Computed values

crystal; space group; case; method; remark; result; observed
tetragonal LaNi4P3; No. 123; -; PBEsol; -; formation energy -0.84 eV/atom; -
monoclinic AgCdGaTe3; No. 8; -; HSE06; -; calculated smallest direct band-gap energy E_g,dir 0.75 eV; -
tetragonal MgHgZn2O4; No. 121; (102) surface; r2SCAN; -; γ_surf 0.95 J/m²; -
Al10Si2O19; Pm; -; DD-RSH-CAM; -; calculated E_g 8.39 eV; -
orthorhombic BeGeN2; No. 33; (120) surface; r2SCAN; -; ionisation energy 5.49 eV; -
rhombohedral Ti4C3N; No. 166; -; r2SCAN; -; "attenuation length at a wavelength of 30.4 nm from time-dependent DFT 12.4 nm; attenuation length at a wavelength of 58.4 nm from time-dependent DFT 5.8 nm; 30.4 nm reflectivity calculated with time-dependent DFT 1.07 %; 58.4 nm reflectivity calculated with time-dependent DFT 24.7 %"; -
monoclinic NaAg2GaF6; No. 14; (11-1) surface; r2SCAN; -; γ_surf 0.52 J/m²; -
monoclinic Mg4Ta2O9; No. 14; -; HSE06, of the electrons alone, at long wavelengths; -; "birefringence 0.042; index of refraction 1.938"; -
rhombohedral CaGeO3; No. 166; -; HSE06; -; "calculated smallest direct band-gap energy E_g,dir 4.90 eV; D_calc 4.73 g/cm^3; energy relative to the most stable decomposition products 236 meV atom⁻¹"; CaGeO3 (perovskite, Pnma): density 5.17 g/cm³
rhombohedral Sc2SnP; No. 166; -; PBEsol; -; resistivity of a square wire of width 8 nm at 300 K 43.2 micro-ohm cm; -
orthorhombic NaSrHg; No. 62; -; Meep, on r2SCAN+rVV10; -; "WGP extinction ratio at 365 nm 6.1 dB; wire-grid transmittance T at λ = 365 nm 49 %"; -
Li4MnSn2Se7; Cc; (11-1) surface; r2SCAN; -; γ_surf 0.34 J/m²; -
perovskite LuGaO3; No. 62; (121) surface; r2SCAN; -; ionisation energy 6.57 eV; -
TbCo4B; P6/mmm; -; r2SCAN; -; "D_calc 9.13 g/cm^3; energy relative to the most stable decomposition products 53 meV atom⁻¹; DOS at the Fermi level 0.55 per eV per atom"; -
LiBeAs; P4/nmm; -; r2SCAN; -; average volume per atom 14.5 Å^3/atom; volume 14.57 Å³/atom (diffraction)
tetragonal AgCuZnSnTe4; No. 82; -; HSE06+D3; -; average volume per atom 28.9 Å^3/atom; -
monoclinic CuCd2AlSe2S2; No. 8; -; r2SCAN+rVV10; -; "shear elastic modulus 15 GPa; E 40 GPa"; -
monoclinic CdInPS; No. 8; temperature: 300; Boltzmann equation in PET-MAD, on a structure that the potential relaxed and DFT didn't; -; "off-diagonal fraction κ_OD/κ_L at 300 K (phonon Boltzmann transport, MLFF) 1.20 %; relative contribution of four-phonon processes to the scattering of heat-carrying modes at 300 K, from the Boltzmann transport equation with a machine-learned potential 19.2 %; mean free path above which phonons carry half of the heat at 300 K (Boltzmann transport, machine-learned potential) 187.8 nm; aa component of the lattice thermal conductivity tensor at 300 K (phonon Boltzmann equation, ML interatomic potential) 10.34 W/mK; lattice thermal conductivity κ_b at 300 K from BTE calculations with an ML potential 7.88 W/mK; phonon thermal conductivity along the c axis at 300 K from the BTE with an ML potential 9.71 W/mK"; -
orthorhombic HfMoN2; No. 62; (012) surface; r2SCAN; -; γ_surf 2.33 J/m²; -
Y4PtCd; F-43m; -; r2SCAN; -; net spin moment 0.00 μB per atom; -
TiMoN2; P63/mmc; (10-10) surface; r2SCAN; -; WF 3.68 eV; -
orthorhombic AgZn2InSe4; No. 31; -; HSE06; -; calculated smallest direct band-gap energy E_g,dir 1.60 eV; -
orthorhombic Al4SiO7; No. 31; -; r2SCAN; -; average volume per atom 13.1 Å^3/atom; -
rhombohedral Li3Sn4Se8; No. 166; -; r2SCAN+rVV10; -; net spin moment 0.00 μB per atom; -
Ir5Pt4; I4/mmm; -; the Boltzmann equation for a metal (on r2SCAN's electron-phonon coupling, with PBEsol's spin-orbit correction); -; "electron mean free path at 300 K 3.2 nm; electron-phonon resistivity ρ_e-ph at T = 300 K 22.96 micro-ohm cm; r2SCAN resistivity of a square wire of width 8 nm at 300 K, including any spin-orbit correction 28.8 micro-ohm cm; r2SCAN Drude scattering time τ of electrons at 300 K, including any SOC correction 7.5 fs; resistivity anisotropy ρ_max/ρ_min (r2SCAN, with any spin-orbit correction) 1.12; phonon-limited resistivity at 300 K along the most conductive direction (r2SCAN, with any spin-orbit correction) 21.36 micro-ohm cm"; -
monoclinic B4C; No. 8; -; the Bethe-Salpeter equation for an X-ray absorption spectrum (on r2SCAN's bands); at one of C's 3 sites; σ_abs at the first C K-edge XAS peak (BSE) 4.50 Mb; -
tetragonal Zn2TeS; No. 122; -; Pollmann-Büttner model on r2SCAN+rVV10, with the ions' screening; -; "phonon-screened direct-exciton binding energy E_b 0.0171 eV; phonon-screened direct exciton radius 41.9 Å"; -
monoclinic Al8BC5; No. 8; -; isotropic Eliashberg theory in r2SCAN; -; superconducting T_c within the isotropic approximation to Eliashberg theory 0.0 K; -
orthorhombic Zr4TlC2; No. 63; -; r2SCAN; -; average volume per atom 17.5 Å^3/atom; -
orthorhombic Tb2Te3; No. 70; -; HSE06; -; average volume per atom 35.5 Å^3/atom; -
rhombohedral Ba4Nb2WO12; No. 166; -; r2SCAN; -; calculated E_g 3.16 eV; -
LaCuOS; P4/nmm; -; r2SCAN; -; "D_calc 6.15 g/cm^3; energy relative to the most stable decomposition products -21 meV atom⁻¹; cohesive energy per atom 5.67 eV/atom"; density 6.14 g/cm³ (measured density)